Calculated properties

compound & symmetry & case & theory & volume per atom [Å³/atom] & expt. \\
\hline
B2 cesium chloride & - & - & PBE+D3(BJ) & 35.2 & volume = 35.04 Å³/atom (diffraction) \\
ordered Sc$_{0.5}$Ga$_{0.5}$N & P3m1 & - & PBEsol & 12.8 & - \\
Al3GaN4 & C2/m & at 6 GPa & PBE & 8.6 & - \\
LiAuSn$_2$ & P$\bar{3}$m1 & uniaxial strain ε = -0.5% along [0001] & TPSS & 22.6 & - \\
ScInO$_3$ & I4/mcm & - & SevenNet-l3i5 (machine-learned potential) & 13.0 & - \\
ZrTi$_5$N$_6$ & C2/m & (001) biaxial strain, ε = -1% & GFN1-xTB (tight binding) & 9.1 & - \\
α-sodium metavanadate & - & (001) biaxial strain, ε = +2% & PBE & 15.3 & unstrained NaVO3 (Cc): volume = 13.74 Å³/atom (diffraction) \\
Zn2SeTe & Pm & Pm order with 44% unlike pairs & PET-OMat-S (machine-learned potential) & 26.6 & - \\
ordered CdS$_{0.5}$Se$_{0.5}$ & P$\bar{4}$m2 & (001) biaxial strain, ε = -3% & PBEsol & 26.0 & - \\
K$_2$CaC$_2$O$_6$ & R$\bar{3}$m & - & PBEsol & 13.6 & volume = 13.83 Å³/atom (diffraction) \\
KMnBi & P4/nmm & - & LAK & 33.0 & - \\
gamma′-Fe$_4$C & - & uniaxial strain ε = -1.5% along [111] & SevenNet-l3i5 (machine-learned potential) & 10.7 & - \\
TlCuO & Pmmm & - & LDA & 17.6 & - \\
Sn$_2$MgO$_3$ & Cmme & - & rev-vdW-DF2 & 18.1 & - \\
Fe$_3$SnSi & R3m & (0001) biaxial strain, ε = +2% & PBE & 14.8 & - \\
ScAlO$_3$ (scandium aluminate) & Cm & - & MACE-MPA-0 (machine-learned potential) & 11.0 & ScAlO3 (Pnma): volume = 9.30 Å³/atom (293 K, diffraction) \\
Na$_3$Li$_3$MnO$_4$ & P6$_3$mc & - & PBE+U & 11.7 & - \\
Pb4TeSe3 & Pm-3m & -2.4% uniaxial strain along [111] & PBE & 31.6 & - \\
BeZnSeTe & P3m1 & (0001) biaxial strain, ε = +0.75% & PET-OMat-S (machine-learned potential) & 23.5 & - \\
cubic rhenium trioxide & Pm$\bar{3}$m & under 15 GPa pressure & PET-OMat-S (machine-learned potential) & 12.9 & ReO3 (Pm-3m) at ambient pressure: volume = 13.02 Å³/atom (diffraction) \\
β-indium monoselenide & - & - & LDA & 27.9 & - \\
perovskite barium stannate & - & uniaxial strain ε = +0.5% along [001] & CHGNet 0.3.0+D3(BJ) (machine-learned potential) & 14.4 & unstrained BaSnO3 (Pm-3m): volume = 13.87 Å³/atom (diffraction) \\
Ga$_2$AlSb$_3$ & P6$_3$mc & - & PET-OMat-S (machine-learned potential) & 30.1 & - \\
Hf$_2$Zr$_2$N$_3$ & R3m & (0001) biaxial strain, ε = +0.8% & PET-OMat-S (machine-learned potential) & 13.8 & - \\